DFT results

| compound | symmetry | case | functional | remark | result | lab value |
|---|---|---|---|---|---|---|
| ordered In<sub>0.25</sub>Ga<sub>0.5</sub>Al<sub>0.25</sub>As | P-4m2, #115 | cadmium substitutional on indium, 1/4 substitution | HSE06 hybrid DFT | - | theoretical widest band gap in the vicinity of the Fermi level 0.829 eV; theoretical electronic gap between occupied and empty levels 0.000 eV; highest spin magnetic moment among all atomic sites 0.101 μ_B | - |
| MnCd<sub>4</sub>Te<sub>5</sub> | I-4, #82 | neutral tellurium vacancy (next to 4 Cd), cell size N<sub>atoms</sub> = 30 | HSE06 hybrid DFT | - | theoretical widest band gap in the vicinity of the Fermi level 2.031 eV; theoretical electronic gap between occupied and empty levels 2.031 eV; total spin magnetic moment of the cell 15 μ_B; highest spin magnetic moment among all atomic sites 4.474 μ_B | undoped MnCd4Te5 (alloy, F-43m): band gap = 1.72 eV (UV-visible-NIR absorption edge) |
| In2GaAlP4 | Cm | - | DFT (PBEsol) | - | theoretical widest band gap in the vicinity of the Fermi level 1.132 eV; theoretical electronic gap between occupied and empty levels 1.132 eV | Al0.25Ga0.25In0.5P (alloy, F-43m): band gap = 2.25 eV (disordered alloy, at direct-indirect crossover composition) |
| AlBaSiH | P3m1, #156 | zinc substitutional on aluminum, 1 in every 9, with +0.5% equibiaxial strain parallel to (0001) in the ordered crystal's frame | HSE06 hybrid DFT | doubtful: the step to a band edge, which was taken from another method's bands, may not hold here | theoretical widest band gap in the vicinity of the Fermi level 0.500 eV; theoretical electronic gap between occupied and empty levels 0.500 eV | - |